Crystal; Symmetry; System; measured; Theory; Result
Al2MgO4 spinel; -; -; electronic permittivity = 2.96 (square of refractive index); DFT (r2SCAN); r2SCAN-calculated ε_inf 2.90
Cu3O2; R-3m; (11-20) surface; -; DFT (r2SCAN); r²SCAN adsorption energy of H -0.715 eV
orthorhombic Sn2Te3; Pnma, orthorhombic; -; -; hybrid DFT (HSE06); "computed minimum vertical gap between the valence and conduction bands 0.34 eV; computed energy gap including spin-orbit interaction 0.00 eV"
Mg2SnGeN4; Pmn21; -; -; hybrid DFT (HSE06); "computed minimum vertical gap between the valence and conduction bands 2.78 eV; calculated density 4.85 g/cm^3; formation energy with respect to competing phases 19 meV atom⁻¹"
(20-21) hexagonal Hg3Au2Sc3 surface; P-62m, hexagonal; -; -; DFT (r2SCAN); surface energy 1.07 J m-2
BaTa2O6; P-31m; -; -; DFT (r2SCAN); V/N 15.7 Å³/atom
rhombohedral Os3Te8; R-3, rhombohedral; -; -; r2SCAN+rVV10; "calculated density 9.77 g/cm^3; formation energy with respect to competing phases 86 meV atom⁻¹; cohesive energy of the solid 4.20 eV per atom; DOS at E_F 0.51 per eV per atom"
Li2O; Fm-3m; -; volume = 8.23 Å³/atom (diffraction); r2SCAN+rVV10; V/N 8.0 Å³/atom
(114) tetragonal Al5Co2Hf surface; I4/mmm, tetragonal; -; -; DFT (r2SCAN); WF 4.55 eV
orthorhombic ordered Ga0.5Al0.5N; Pna21, orthorhombic; -; -; G0W0 with spin-orbit coupling; computed E_g 4.94 eV
(10-10) hexagonal MoBa3N3 surface; P63/m, hexagonal; -; -; DFT (r2SCAN); surface energy 0.61 J m-2
monoclinic GaMgAgSe3; Cm, monoclinic; -; -; DFT (r2SCAN); bulk modulus B_0 53 GPa